Simulation summary

PdTe₂ (palladium ditelluride) (P3̄m1, no. 164), Ga_{Pd} defect, 1 in 9; rev-vdW-DF2; substitutional energy: 0.38 eV
Nb2CoNi3 (P63/mmc), (10-10) surface, 4.1 Å film; HISS (remark: doubtful: it includes the strain energy of another functional's geometry); surface energy γ: 2.20 J/m2
Ta (elemental tantalum) (Im3̄m, no. 229); HSE06; volume per atom: 18.1 Å3/atom [measured: volume = 18.06 Å³/atom (diffraction)]
Ta2Te3, I substituting for Te (site 1 of 3) in a sheet, 1 in 18; r²SCAN; substitutional energy: 0.42 eV